Crystal	Space group	System	Functional	Remark	Volume [Å³/atom]	experimental value
A15 PtNb3	No. 223	-	DFT-r2SCAN	-	17	volume 17.16 Å³/atom (diffraction)
high-temperature hexagonal barium aluminum oxide	-	+1.5% uniaxial strain along [0001]	rigid-ion Morse (force field)	-	15	unstrained BaAl2O4 (P6322): volume 14.88 Å³/atom (diffraction)
In2PSb	No. 31	-	DFT-PBEsol	-	30	-
AuGeAs2	No. 12	-	DFT-HSE06	-	20	-
AlGa3P2As2	No. 156	-	DFT-r2SCAN	-	22	-
TeSe2	No. 5	-	rVV10	doubtful: it relaxed to a cell whose proportions differ from the given one's by over 8%	29	-
GaPOS3	P1	+1.2% uniaxial strain along [001]	vdW-DF	-	22	-
PdY	No. 63	-	MS-B86bl	-	23	-